Computed values

formula & space group & system & theory & remark & result & measured \\
\hline
2H-YCuO2 & P63/mmc & Br substituting for O, 1 in 16 & vdW-DF2 & - & calculated largest spacing between adjacent energy levels near the Fermi level 1.481 eV; calculated electronic gap between occupied and empty levels 0.104 eV & undoped YCuO2 (phase not stated): optical gap 3.5 eV \\
Co1 La1 O6 Po1 & P312 & neutral O vacancy, 27-atom supercell & HSE06 & - & calculated largest spacing between adjacent energy levels near the Fermi level 2.065 eV; calculated electronic gap between occupied and empty levels 2.065 eV & - \\
I2 K1 Tl1 & R$\bar{3}$m & Pb incorporated on the Tl sublattice, 1 out of 7 & HSE06+SOC & doubtful: a hybrid seldom loses a moment, so this one has probably kept a false state from its start & calculated largest spacing between adjacent energy levels near the Fermi level 2.156 eV; calculated electronic gap between occupied and empty levels 0.951 eV; cell spin magnetic moment 0.062 μB; highest spin magnetic moment among all atomic sites 0.002 μB & - \\
Mg7 Ni1 O8 & P4/mmm & neutral Mg vacancy (site 1 of 4), 32-atom supercell & r²SCAN & doubtful & calculated largest spacing between adjacent energy levels near the Fermi level 2.055 eV & - \\
stannite-type Cu$_2$HgSnS$_4$ & - & Pt incorporated on the Sn sublattice, 1 out of 5 & HSE06 & - & calculated largest spacing between adjacent energy levels near the Fermi level 0.285 eV; calculated electronic gap between occupied and empty levels 0.285 eV & undoped Cu2HgSnS4 (I-42m): optical gap 0.9 eV (at an unstated temperature) \\
Cs2GeAs2 & Ibam & - & HSE06 & - & calculated largest spacing between adjacent energy levels near the Fermi level 1.615 eV; calculated electronic gap between occupied and empty levels 1.615 eV & - \\
Hg2TeBr3 & P21/c & In substituting for Hg (4-fold site), 12.5% In & HSE06+D3(BJ) & - & calculated largest spacing between adjacent energy levels near the Fermi level 1.695 eV; calculated electronic gap between occupied and empty levels 0.000 eV & undoped Hg2TeBr3 (P21/c): band gap 2.03 eV (optical absorption edge) \\
Ca1 K2 O4 Sn1 & P2/m & neutral K vacancy (site 2 of 2), 32-atom supercell & PBEsol & - & calculated largest spacing between adjacent energy levels near the Fermi level 2.145 eV; calculated electronic gap between occupied and empty levels 0.000 eV & - \\
LiGaI4 & I-4 & Hg substituting for Ga, 1 in 5 & HSE06 & - & calculated largest spacing between adjacent energy levels near the Fermi level 3.144 eV; calculated electronic gap between occupied and empty levels 0.549 eV; cell spin magnetic moment 1 μB; highest spin magnetic moment among all atomic sites 0.151 μB & - \\
tetragonal PbTiO$_3$ & - & vanadium incorporated on the Ti sublattice, 1 out of 8 & PBEsol & doubtful & calculated largest spacing between adjacent energy levels near the Fermi level 1.165 eV & - \\
Au1 Cu1 S3 Se1 & P2$_1$/m & Ga incorporated on the Se sublattice, x_Ga = 25% & HSE06 & - & calculated largest spacing between adjacent energy levels near the Fermi level 0.891 eV; calculated electronic gap between occupied and empty levels 0.000 eV & - \\
La1 Na2 Sb1 Te4 & P2/m & S incorporated on the Te sublattice (next to 1 La, 3 Na and 2 Sb), 1 out of 16 & HSE06 & - & calculated largest spacing between adjacent energy levels near the Fermi level 1.329 eV; calculated electronic gap between occupied and empty levels 1.329 eV & - \\